Simulation summary

SrZrO3 (Pnma), +2% biaxial strain in the (001) plane
functional: G0W0+BSE
refractive index at 589 nm with excitons: 2.145

LiMgLaPd2 (I-4m2)
functional: r²SCAN+SOC
density of states within about 0.2 eV of the Fermi level: 0.460 states/eV per atom

Bi4Sb2S3 (P-3m1)
functional: DFT (LDA)
lowest optical phonon at the zone centre (negative if imaginary): -39.41 cm⁻¹

zinc-blende BP (F-43m), -3.6% uniaxial strain along [001]
functional: DFT-PBEsol
energy relative to the unstrained cell: 14.75 meV/atom
uniaxial stress, positive in tension: -11.15 GPa

In2Ga2Al3P7 (R3m)
functional: PET-OMat-S (machine-learned potential)
formation energy: -0.43 eV per atom

CsCuS (P6_3/mmc)
functional: PET-OMAD-S (machine-learned potential)
volume: 24.2 Å³ per atom

GaB2N2P (I-4m2), -1% biaxial strain in the (110) plane
functional: hybrid DFT (HSE06)
calculated band gap: 1.82 eV

BaSnSb2O8 (P-3m1)
functional: HISS+SOC
calculated smallest direct gap: 4.134 eV

B1 PbSe, +2.4% biaxial strain in the (110) plane, other dimensions held
functional: DFT-PBEsol
remark: without LO-TO splitting
highest zone-center phonon: 38 cm⁻¹
experiment: unstrained PbSe (Fm-3m): zone-centre TO phonon = 5.4 meV, or 43.6 cm⁻¹ (far-infrared reflection)

BaSr2Tl4O9 (R32)
functional: hybrid DFT (HSE06)
calculated smallest direct gap: 1.139 eV

In3AsO4 (P6_3)
functional: DFT (LDA)
remark: doubtful: it includes the strain energy of another functional's geometry
formation energy: -1.11 eV per atom

Na2LiN9 (C2/m)
functional: DFT-PBEsol
volume: 13.1 Å³ per atom

TiVSi (P4/nmm), +2% uniaxial strain along [100]
functional: DFT (r2SCAN)
density of states within about 0.2 eV of the Fermi level: 0.500 states/eV per atom
energy relative to the unstrained cell: -0.726 meV/atom
uniaxial stress, positive in tension: -0.591 GPa

Nb2Mn (I4/mcm)
functional: HISS
density of states within about 0.2 eV of the Fermi level: 0.588 states/eV per atom
spin polarisation near the Fermi level: 20.56 %
largest spin moment on one atom: 3.691 μB

SC16 GaAs, +2.25% biaxial strain in the (111) plane
functional: DFT-PBEsol
volume: 21.4 Å³ per atom
experiment: unstrained GaAs (F-43m): volume = 22.59 Å³/atom (diffraction)

In4PAs3 (C2/m)
functional: GFN1-xTB (tight binding)
volume: 19.5 Å³ per atom

YPt2Al3 (P6/mmm)
functional: DFT (LDA)
density of states within about 0.2 eV of the Fermi level: 0.405 states/eV per atom

TiZr2N (Immm)
functional: DFT (LDA)
density of states within about 0.4 eV of the Fermi level: 0.786 states/eV per atom

CdBi2PbO6 (R3)
functional: WC
electron effective mass: 2.95 electron masses

Ag4Zn2Si2Se3S5 (P1)
functional: rev-vdW-DF2
remark: doubtful: it includes the strain energy of another functional's geometry
energy of mixing from Ag2ZnSiS4 and Ag2ZnSiSe4 in the Pmn21 structure: 0.089 meV/atom

beta1-Cu3Al (Fm-3m), +2% biaxial strain in the (111) plane
functional: LDA (VWN)
density of states within about 0.2 eV of the Fermi level: 0.271 states/eV per atom
mean Fermi velocity: 11.71 10⁵ m/s

HfZn2Ga (F222)
functional: r²SCAN+SOC
remark: doubtful: the cell and its end members may not have kept one structure
energy of mixing from HfGa3 and HfZn3 in the I4/mmm structure: 84.46 meV/atom

Ba3GeS5 (P-43m)
functional: WC
remark: doubtful: it includes the strain energy of another functional's geometry
formation energy: -1.56 eV per atom

Mg3Hf2TiIr3Ga3 (Imm2), +1.2% biaxial strain in the (001) plane
functional: DFT (r2SCAN)
energy relative to the unstrained cell: 1.602 meV/atom
mean in-plane stress, positive in tension: 1.377 GPa